V2CoNiSi2 [R3m] by DFT-PBEsol -> highest spin magnetic moment among all atomic sites 0.499 Bohr magnetons
CaCoSi2O6 [C2/c] by DFT-PBEsol -> highest spin magnetic moment among all atomic sites 2.604 Bohr magnetons [measured: ordered moment = 3.3 μB (for Co, neutron powder diffraction)]
m-zirconium dioxide, Nb(Zr), 25% Nb doping by DFT-PBE (remark: doubtful) -> highest spin magnetic moment among all atomic sites 0.394 Bohr magnetons
BaSrTi2O6 (BST50) [R3m], Fe(Ti) (site 2 of 2), 1 out of 8 by DFT-PBEsol -> highest spin magnetic moment among all atomic sites 2.936 Bohr magnetons
Na2CuF4 [P21/c] by DFT (LDA) -> highest spin magnetic moment among all atomic sites 0.693 Bohr magnetons
SbFeSe3 [R3] by DFT-PBEsol -> highest spin magnetic moment among all atomic sites 2.680 Bohr magnetons
O3-type sodium chromium disulfide(11-20) [R-3m], film thickness 3.5 Å by HSEsol -> highest spin magnetic moment among all atomic sites 2.837 Bohr magnetons
BaSrRuSnO6 [I-4] by DFT-HSE06 -> highest spin magnetic moment among all atomic sites 1.209 Bohr magnetons
TiVO4(100) [Cmmm], film thickness 6.5 Å by DFT-PBE -> highest spin magnetic moment among all atomic sites 0.959 Bohr magnetons
Ga3Al2Sb5 [Cm], neutral Ga vacancy (site 2 of 3), 30-atom cell by PBEsol+D3(BJ) -> highest spin magnetic moment among all atomic sites 0.069 Bohr magnetons
Ti2Rh5Cu2Al5 [P4mm] by DFT-r2SCAN (remark: doubtful) -> highest spin magnetic moment among all atomic sites 0.439 Bohr magnetons
K4ZnP2 [R-3m], Si(P), 1 out of 8 by DFT-PBEsol -> highest spin magnetic moment among all atomic sites 0.169 Bohr magnetons